First-principles data

wurtz-stannite SnCdLi2S4 by HSE06 → computed least direct gap 3.07 eV; vs measured: band gap = 3.26 eV (orthorhombic)
cubic MgNaAs (F-43m, no. 216) by HSE06 → computed least direct gap 1.69 eV
monoclinic PdIF (Pc, no. 7) by HSE06 → computed least direct gap 1.54 eV
hexagonal CsS (P-62m, no. 189) by HSE06 → computed least direct gap 2.67 eV
cubic NiTlCl3 (Pm-3m, no. 221) by HSE06 → computed least direct gap 3.08 eV
rhombohedral LiAs4O6Cl (R-3m, no. 166) by r2SCAN+rVV10 → computed least direct gap 4.19 eV
PbScSnF7 (P4/nmm) by HSE06 → computed least direct gap 1.73 eV
monoclinic Ni2RbO4 (P21/m, no. 11) by r²SCAN → computed least direct gap 0.37 eV
Na3TaO4 (C2/c) by HSE06 → computed least direct gap 6.26 eV
monoclinic Sn2PbBr6 (C2/m, no. 12) by HSE06 → computed least direct gap 3.17 eV
tetragonal AuCuK2Cl6 (I4/m, no. 87) by HSEsol → computed least direct gap 1.07 eV, computed band gap with spin-orbit coupling 1.06 eV, density 3.60 g/cm³, energy above competing phases 41 meV/atom
rhombohedral TlO (R-3m, no. 166) by HSE06+D3 → computed least direct gap 1.13 eV, density 11.45 g/cm³, energy above competing phases 37 meV/atom
trigonal LaSr2N2Cl (P-3m1, no. 164) by HSE06 → computed least direct gap 2.03 eV, density 4.91 g/cm³, energy above competing phases 10 meV/atom
monoclinic CoCuRbF7 (Pc, no. 7) by r2SCAN+U → computed least direct gap 1.08 eV
rhombohedral Al2Zn3Se6 (R3, no. 146) by HSE06 → computed least direct gap 2.85 eV
hexagonal VLiO2 (P63mc, no. 186) by r2SCAN+U → computed least direct gap 1.57 eV
trigonal AlGaN2 (P3m1, no. 156) by HSE06 → computed least direct gap 4.24 eV, density 4.76 g/cm³, energy above competing phases 8 meV/atom
orthorhombic Li3SbS4 (Pban, no. 50) by r2SCAN+rVV10 → computed least direct gap 1.48 eV
rhombohedral Au3Cs3Sb2 (R-3m, no. 166) by HSEsol → computed least direct gap 1.75 eV, density 7.11 g/cm³
orthorhombic NaCN (Imm2, no. 44) by HSE06 → computed least direct gap 7.09 eV, density 1.66 g/cm³, energy above competing phases 191 meV/atom; vs measured: NaCN (Fm-3m): density = 1.6 g/cm³ (298 K)
orthorhombic NdSeS (Immm, no. 71) by HSE06 (remark: 4f levels left out) → computed least direct gap 1.91 eV
monoclinic NaBC2O6 (C2, no. 5) by HSE06 → computed least direct gap 8.12 eV, density 2.06 g/cm³, energy above competing phases -13 meV/atom
monoclinic LiOH·3H2O (P21/m, no. 11) by r2SCAN+D4 → computed least direct gap 5.84 eV
rhombohedral MnNiO3 (R3c, no. 161) by r2SCAN+U → computed least direct gap 1.26 eV; vs measured: MnNiO3 (rhombohedral, R-3): band gap = 2.2 eV (nanostructure, UV-visible absorption)